- ScMgNO (P4/mmm), +1.2% strain applied along the [001] axis: r²SCAN cell length a 3.107 Å, unit-cell edge length c 4.423 Å, ρ 3.861 g/cm3, average nearest-neighbour interatomic distance 2.197 Å, d_min(O–first shell) 2.197 Å, maximum first-shell O–neighbour separation r_max 2.211 Å
- Ba3SiO5 (P-43m): r²SCAN cell length a 5.489 Å, ρ 5.223 g/cm3, average nearest-neighbour interatomic distance 2.122 Å, Ba–neighbour distance averaged over the 6 closest atoms 2.721 Å
- HfNi2Si2 (I4/mmm), +1% uniaxial strain along [001]: r²SCAN cell length a 3.710 Å, unit-cell edge length c 9.717 Å, ρ 8.744 g/cm3, average nearest-neighbour interatomic distance 2.374 Å, d_min(Hf–first shell) 2.866 Å, maximum first-shell Hf–neighbour separation r_max 3.056 Å
- Al2Ag2SSe3 (C2), +2.4% strain applied along the [100] axis: r²SCAN cell length a 12.52 Å, b 5.911 Å, unit-cell edge length c 5.852 Å, ρ 4.696 g/cm3, average nearest-neighbour interatomic distance 2.390 Å, d_min(S–first shell) 2.280 Å
- K2NaRhF6 (Fm-3m): PBEsol cell length a 8.346 Å, ρ 3.635 g/cm3, average nearest-neighbour interatomic distance 2.191 Å; vs measured: a = 8.362 Å (diffraction), density = 3.57 g/cm³ (elpasolite, powder)
- KNa2Au3SbAs (R3m): HSE06 cell length a 5.924 Å, unit-cell edge length c 20.44 Å, ρ 6.999 g/cm3, average nearest-neighbour interatomic distance 2.846 Å
- MoWO6 (R3m), +2% strain applied along the [0001] axis: HSE06 cell length a 5.356 Å, unit-cell edge length c 13.62 Å, ρ 5.534 g/cm3, average nearest-neighbour interatomic distance 1.755 Å, d_min(Mo–first shell) 1.747 Å, maximum first-shell Mo–neighbour separation r_max 1.747 Å
- InGa6P7 (R3m), at 4 GPa: r²SCAN cell length a 3.841 Å, unit-cell edge length c 66.11 Å, ρ 4.422 g/cm3, average nearest-neighbour interatomic distance 2.336 Å, d_min(Ga–first shell) 2.314 Å, maximum first-shell Ga–neighbour separation r_max 2.344 Å